DFT results

Task: estimate the RPBE result for beta-Si$_3$N$_4$ (at 10 gigapascals).
Answer: volume 10.3 Å³/atom
As measured, Si3N4 (P63/m) at ambient pressure has a volume of 10.39 Å³/atom (150 K, diffraction).

Q: What does DFT-PBE give for Hf$_2$TiCN$_2$ (P3m1) (ε$_{biax}$ = +1% in the (11$\bar{2}$0) plane)?
A: The volume is 11.5 Å³/atom.

Task: estimate the DFT-PBEsol result for Ru$_5$Si$_3$ (Pbam) (ε$_{biax}$ = +1.6% in the (001) plane).
Answer: volume 13.0 Å³/atom

Q: What does DFT (LDA) give for Na$_4$HgP$_2$ (R$\bar{3}$m)?
A: The volume is 24.7 Å³/atom.
Experimentally, it has a volume of 26.32 Å³/atom (diffraction).

Task: estimate the DFT (LDA) result for Na2ThF6 (P-62m).
Answer: volume 12.2 Å³/atom

Q: What does PBE+U give for Ag2MnF5 (C2/c)?
A: The volume is 14.9 Å³/atom.

Task: estimate the PET-OMAD-S (machine-learned potential) result for Ge4TeSe3 (R3m) (at 2 GPa).
Answer: volume 22.5 Å³/atom

Q: What does GFN1-xTB (tight binding) give for SnSiGe$_2$ (Pm)?
A: The volume is 25.4 Å³/atom.

Q: What does DFT (r2SCAN) give for ZrTiO$_4$ (Pnc2)?
A: The volume is 11.3 Å³/atom.

Q: What does DFT (LDA) give for GaAlAsSb (R3m) (+1.6% biaxial strain in the (0001) plane)?
A: The volume is 25.8 Å³/atom.

Task: estimate the DFT-PBEsol result for NbCo2Ge (Fm-3m) (at 8 GPa).
Answer: volume 12.3 Å³/atom

Q: What does PET-OMat-S (machine-learned potential) give for perovskite GdScO$_3$ (uniaxial strain ∥ [100]: +3%)?
A: The volume is 12.9 Å³/atom.
In the lab, unstrained GdScO3 (Pnma) shows a volume of 12.47 Å³/atom (diffraction).

Task: estimate the DFT-PBEsol result for TiTaCo$_2$Al$_8$ (Imm2) (ε$_{biax}$ = +1% in the (001) plane).
Answer: volume 14.4 Å³/atom

Q: What does DFT (LDA) give for Ni$_3$Cu$_3$Sn$_2$ (Pm) (ε$_{biax}$ = -1.5% in the (001) plane)?
A: The volume is 12.5 Å³/atom.

Task: estimate the DFT-PBE result for HfTaSi$_4$ (Amm2).
Answer: volume 15.7 Å³/atom

Task: estimate the DFT-PBEsol result for YCr$_5$Fe$_7$ (Imm2) (ε$_{biax}$ = -2% in the (001) plane).
Answer: volume 11.6 Å³/atom